Calculated properties

Crystal  Space group  Case  Theory  Remark  Calculated band gap Eg [eV]  experiment
Ru5Pt3  #187  biaxially strained by -1% in the (0001) plane  vdW-DF-C09  -  0.00  -
TaW3S8  #187  -  GGA-PBE  -  0.00  -
Ge2BiSbTe5  #8  -  AM05  doubtful: the gap is so narrow that the bands may be crossed or inverted  0.13  -
chalcopyrite AgGaTe2  -  -  HSE06@PBE  -  0.91  band gap 1.35 eV (chalcopyrite)
Au3CuSn4  #51  -  revPBE  -  0.00  -
AlOCl  #59  uniaxial strain ∥ [100]: -1%  HSE06@PBE  -  7.35  -
ordered SnHf0.5Ti0.5O3  #25  fixed Pb2HfTiO6 cell  GGA-PBEsol  -  1.50  -
Pb2ZrTiO6  P4/mmm  at 2.5 GPa  LAK  -  2.24  -
CsCl-type AuLi  -  fixed AuZn cell  revPBE  -  0.00  -
Al4P3Sb  Amm2  on the lattice of Al4P3As  GGA-PBE  -  0.18  -
layered hexagonal AlN  -  uniaxial strain ∥ [0001]: -2.4%  GGA-PBE  -  3.44  unstrained AlN (phase not stated): band gap 6.2 eV (extrapolated to 0 K, Varshni fit)
Sn2PbZrO6  #225  -  GLLB-SC  -  3.39  -
TaNbV2N4  Pm  -1.5% uniaxial strain along [100]  GGA-PBE  -  0.00  -
r-BN  #160  -  rVV10  -  4.08  optical gap 5.95 eV (3-layer polytype, 8 K, micro-photoluminescence)
berthierite (FeSb2S4)  -  under biaxial strain of +2.4% in the (001) plane, other dimensions fixed  PBE0  -  2.50  -
cubic BaTiO3  -  biaxially strained by +1.5% in the (001) plane  GGA-PBEsol  -  1.68  unstrained BaTiO3 (Pm-3m): band gap 3.41 eV (thermal gap from high-temperature equilibrium conductivity (above 600 C), conductivity minimum vs PO2)